Zr₃Fe₂Cu (Cmmm), +1% biaxial strain in the (001) plane by r2SCAN meta-GGA -> computed electronic band gap 0.00 eV
hcp La by r2SCAN meta-GGA -> atomic volume 38.0 Å^3/atom [measured: La (Fm-3m): volume 37.13 Å³/atom (diffraction)]